DFT-r2SCAN gives AcZn2PN4 [I-42m, tetragonal] (under biaxial strain of +1.5% in the (100) plane) a unit-cell edge length c of 7.199 Å, a volumetric mass density of 7.279 g/cm^3, a mean nearest-neighbour (NN) spacing of 1.886 Å, a distance from actinium to the closest atom in its first coordination shell of 2.583 Å, a maximum distance from Ac to its first-shell neighbors of 2.583 Å and a strain component in the direction normal to (100) of -1.351 %. DFT-r2SCAN predicts that MgAg2Se4 [I41/a, tetragonal] (remark: doubtful: two programs disagree under PBEsol) has a unit-cell edge length c of 12.54 Å. DFT-r2SCAN gives MgZnGeS4 [I-4, tetragonal] (uniaxial [110] strain of -2.4%) a unit-cell edge length c of 10.58 Å, a volumetric mass density of 3.200 g/cm^3, a mean nearest-neighbour (NN) spacing of 2.273 Å, a distance from zinc to the closest atom in its first coordination shell of 2.334 Å, a maximum distance from Zn to its first-shell neighbors of 2.336 Å and a ⟨ε_⊥⟩ of 0.629 %. DFT-r2SCAN predicts that LaTiPt2Zn [I-4m2, tetragonal] (under biaxial strain of +0.75% in the (100) plane) has a unit-cell edge length c of 12.07 Å, a volumetric mass density of 10.74 g/cm^3, a mean nearest-neighbour (NN) spacing of 2.713 Å, a distance from lanthanum to the closest atom in its first coordination shell of 3.181 Å, a maximum distance from La to its first-shell neighbors of 3.192 Å and a strain component in the direction normal to (100) of -1.311 %. DFT-r2SCAN gives Ba2LiAuAs2 [P-6m2, hexagonal] (under biaxial strain of +1% in the (10-10) plane) a unit-cell edge length c of 9.098 Å, a volumetric mass density of 6.259 g/cm^3, a mean nearest-neighbour (NN) spacing of 2.918 Å, a distance from arsenic to the closest atom in its first coordination shell of 2.633 Å, a maximum distance from As to its first-shell neighbors of 2.667 Å and a strain component in the direction normal to (10-10) of -0.547 %. DFT-r2SCAN gives MgGa2HfO6 [R3, rhombohedral] (uniaxial [11-20] strain of +2.4%) a unit-cell edge length c of 13.71 Å, a volumetric mass density of 6.878 g/cm^3, a mean nearest-neighbour (NN) spacing of 1.950 Å, a distance from hafnium to the closest atom in its first coordination shell of 2.027 Å, a maximum distance from Hf to its first-shell neighbors of 2.165 Å and a ⟨ε_⊥⟩ of -0.727 %. DFT-r2SCAN gives palmierite-type Ba3Nb2O8 [R-3m, rhombohedral] (under biaxial strain of -1% in the (10-10) plane) a unit-cell edge length c of 21.15 Å, a volumetric mass density of 5.367 g/cm^3, a mean nearest-neighbour (NN) spacing of 2.022 Å, a maximum distance from Ba to its first-shell neighbors of 2.773 Å and a strain component in the direction normal to (10-10) of 1.124 %. Experiment gives unstrained Ba3Nb2O8 (R-3m) a = 6.048, c = 21.289 Å (diffraction). DFT-HSE06 predicts that MgAg2SnTe4 [I-4, tetragonal] (uniaxial [100] strain of +1.2%) has a unit-cell edge length c of 12.70 Å, a volumetric mass density of 5.329 g/cm^3, a mean nearest-neighbour (NN) spacing of 2.789 Å, a distance from magnesium to the closest atom in its first coordination shell of 2.798 Å, a maximum distance from Mg to its first-shell neighbors of 2.799 Å and a ⟨ε_⊥⟩ of -0.465 %. DFT-r2SCAN gives Cd4S3Se [I4/mmm, tetragonal] (uniaxial [100] strain of -2%) a unit-cell edge length c of 11.08 Å, a volumetric mass density of 6.239 g/cm^3, a mean nearest-neighbour (NN) spacing of 2.701 Å, a distance from cadmium to the closest atom in its first coordination shell of 2.696 Å, a maximum distance from Cd to its first-shell neighbors of 2.845 Å and a ⟨ε_⊥⟩ of 0.603 %. DFT-r2SCAN predicts that KAgPCl6 [C2, monoclinic] (remark: doubtful: two programs disagree under PBEsol) has a unit-cell edge length c of 6.391 Å. DFT-r2SCAN gives Hg3SeTe2 [I-4m2, tetragonal] (uniaxial [100] strain of -0.75%) a unit-cell edge length c of 19.27 Å, a volumetric mass density of 7.753 g/cm^3, a mean nearest-neighbour (NN) spacing of 2.770 Å, a distance from tellurium to the closest atom in its first coordination shell of 2.827 Å, a maximum distance from Te to its first-shell neighbors of 2.832 Å and a ⟨ε_⊥⟩ of 0.279 %. r²SCAN+rVV10 gives W2TiMoTe8 [P-6m2, hexagonal] (uniaxial [11-20] strain of +1.5%) a unit-cell edge length c of 28.16 Å, a volumetric mass density of 8.028 g/cm^3, a mean nearest-neighbour (NN) spacing of 2.733 Å, a distance from tellurium to the closest atom in its first coordination shell of 2.725 Å, a maximum distance from Te to its first-shell neighbors of 2.755 Å and a ⟨ε_⊥⟩ of -0.353 %.